At the LDA level, intermetallic RhCu (space group Cmmm, No. 65) (under 12 GPa pressure) shows a mean density of states in a window of roughly ±0.2 eV centred on EF of 1.140 states/eV per atom and a mean Fermi velocity ⟨vF⟩ of 3.769 10⁵ m/s. According to CHGNet 0.3.0 (machine-learned potential), ordered In0.75Ga0.25Bi (space group P-43m, No. 215) has an atomic volume of 38.5 A^3/atom. At the PBE level, SnPbSiO6 (space group P2, No. 3) shows a calculated energy band gap of 1.66 eV. At the PBE level, TaNb3P4 (space group Pmm2) shows a ΔEf of -1.01 eV per atom. According to PBEsol, Si3Ge2Sn (space group P3m1, No. 156) (under uniaxial strain of +0.75% in the [1-100] direction) has a calculated energy band gap of 0.00 eV. At the PBE level, HfGeO4 (space group Cmmm) shows an electron effective mass of 0.32 m0. As measured, BiI (C2/m) has an electron mass of 0.15 m_e (2.6e+18 carriers per cm³, in the basal plane, Shubnikov-de Haas cyclotron mass). At the r2SCAN level, β-BiI (space group C2/m) (+3.6% biaxial strain in the (100) plane) shows an electron effective mass of 0.18 m0. According to PW91, ordered Sn1.5Ge0.5C (space group Cmc2_1, No. 36) (remark: doubtful: it includes the strain energy of another functional's geometry) has a ΔEf of 0.71 eV per atom. At the PET-MAD-S 1.6 (machine-learned potential) level, ordered AlP0.2As0.4Sb0.4 (space group Cm, No. 8) (under uniaxial strain of +1.2% in the [001] direction) shows a strain energy of 1.227 meV atom⁻¹ and a uniaxial stress (+ tensile, − compressive) of 1.336 GPa. At the MACE-MPA-0 (machine-learned potential) level, NiAs-type MoN (+1% strain along the [0001] axis, no transverse cell relaxation) shows a softest optical mode frequency at q = 0 (negative if unstable) of 54.28 cm⁻¹. At the r2SCAN+SOC level, ThSb2 (thorium antimonide) (space group P4/nmm, No. 129) shows a mean density of states in a window of roughly ±0.2 eV centred on EF of 0.360 states/eV per atom. In the lab, ScN (Fm-3m) shows a bulk modulus of 221 GPa (powder, synchrotron XRD in a diamond anvil cell to 53.9 GPa). According to PBE, B1 ScN has a bulk modulus B of 199 GPa. At the PBEsol level, CuHfTiBi3 (space group Pmm2) (+2.25% shear strain between [001] and [100]) shows a mean distance to the closest neighbouring atom of 2.878 Å, a min. Ti–1NN distance of 2.870 Å and a longest Ti–X distance (X = first-shell neighbor) of 3.024 Å. According to PBE0, Cu2CoSnS4 (copper cobalt tin sulfide) (space group Fmm2, No. 42) has a magnetization M of 0.00 μ_B/atom. At the PBEsol level, InOH (space group Fddd, No. 70) shows a calculated minimum direct band gap of 2.108 eV. According to PBEsol, Nb2Ge3C5 (space group R3m, No. 160) (fixed Nb2Si3C5 cell) has a mean density of states in a window of roughly ±0.2 eV centred on EF of 0.358 states/eV per atom. At the MS2 level, intermetallic Ca2La (space group Fd-3m, No. 227) shows an atomic volume of 43.5 A^3/atom. According to SevenNet-l3i5 (machine-learned potential), Zn4WO7 (zinc tungsten oxide) (space group F-43m, No. 216) (ε_biax = +1% in the (111) plane) has a strain energy of 1.682 meV atom⁻¹ and an average in-plane stress (tensile positive) of 1.976 GPa. Measurements on In0.75Ga0.25As (alloy, F-43m) find a band gap of 0.57 eV (12 K, band-to-band photoluminescence peak). According to HSE06, luzonite-type In3GaAs4 (space group P-43m) has a calculated minimum direct band gap of 0.800 eV. According to PET-OMat-S (machine-learned potential), GeTi3C3Sn (space group P3m1) (remark: doubtful: it includes the strain energy of another functional's geometry) has a ΔEf of -0.05 eV per atom. At the HSE06@PBE level, In2AlN3 (indium aluminum nitride) (space group Cmc2_1, No. 36) shows a calculated minimum direct band gap of 1.741 eV. At the r2SCAN level, B6PN5 (space group P31m, No. 157) shows an atomic volume of 6.8 A^3/atom. According to PBEsol, intermetallic AgTl4 (space group Im-3m, No. 229) (under 2 GPa pressure) has an atomic volume of 28.2 A^3/atom. According to PBE+U, rutile NiF2 (space group P42/mnm) (+2.4% biaxial strain in the (001) plane, other dimensions held) has a magnetization M of 0.00 μ_B/atom. According to LDA, Si6C5Ge (space group Cm) (+2.4% biaxial strain in the (001) plane) has a mean density of states in a window of roughly ±0.4 eV centred on EF of 0.075 states/eV per atom. According to PBEsol, Hf3SnO8 (hafnium tin oxide) (space group P-4m2, No. 115) has an atomic volume of 11.1 A^3/atom. According to PET-OMat-S (machine-learned potential), ordered MgS0.6Se0.4 (space group R3m, No. 160) has a VRH shear modulus G of 17.25 GPa, a Young's modulus (Voigt–Reuss–Hill average) of 46.40 GPa, a c11 of 77.55 GPa, a c12 of 38.00 GPa, a c13 of 33.05 GPa and a c33 of 85.00 GPa. At the PBE level, SrAs2O6 (space group P-31m, No. 162) shows a bulk modulus B of 110 GPa. At the PBE level, intermetallic ScAg2 (space group I4/mmm, No. 139) (remark: without LO-TO splitting) shows a highest phonon wavenumber at q = 0 (without LO–TO splitting) of 203 cm⁻¹. At the PBE+U level, Sr2HfZrO6 (space group P4/mmm) shows an electron effective mass of 0.52 m0. At the rev-vdW-DF2 level, intermetallic CaMnCo10 (space group P6/mmm, No. 191) shows an atomic volume of 12.8 A^3/atom. At the MACE-MPA-0 (machine-learned potential) level, ScCdInO4 (space group Imma) shows an atomic volume of 13.9 A^3/atom.